According to DFT-HSE06, rhombohedral Rb2(N3)Br (#166) has a theoretical band gap of 5.07 eV. At the DFT-HSE06 level, rhombohedral AgSe (#166) shows a theoretical band gap of 0.00 eV. According to DFT-HSE06, trigonal LuWSe2Br3 (#147) has a theoretical band gap of 1.62 eV. At the evGW0 level, hexagonal KNaBe2Sb2 (#187) shows a theoretical band gap of 1.54 eV. At the DD-r2SCANH level, tetragonal CaMgSi (#129) shows a theoretical band gap of 0.47 eV. When CaMgSi (Pnma) is measured, the band gap is 0.26 eV (photoemission). At the DFT-r2SCAN level, monoclinic Pb2DyTaO6 (#15) (remark: 4f levels left out) shows a theoretical band gap of 3.11 eV. According to DFT-HSE06, SnClF (P21/m) has a theoretical band gap of 4.03 eV. At the DFT-HSE06 level, hexagonal Ca(OH)Cl (#186) shows a theoretical band gap of 6.98 eV. At the DFT-r2SCAN level, tetragonal LaIrGa (#109) shows a theoretical band gap of 0.00 eV. According to G0W0 with spin-orbit coupling, rhombohedral CdGa2Ge2Te2Br2 (#166) has a theoretical band gap of 1.46 eV. At the DFT-HSE06 level, orthorhombic Cs3VO4 (#44) shows a theoretical band gap of 5.23 eV. At the DFT-HSE06 level, tetragonal CsReCl4 (#123) shows a theoretical band gap of 2.75 eV.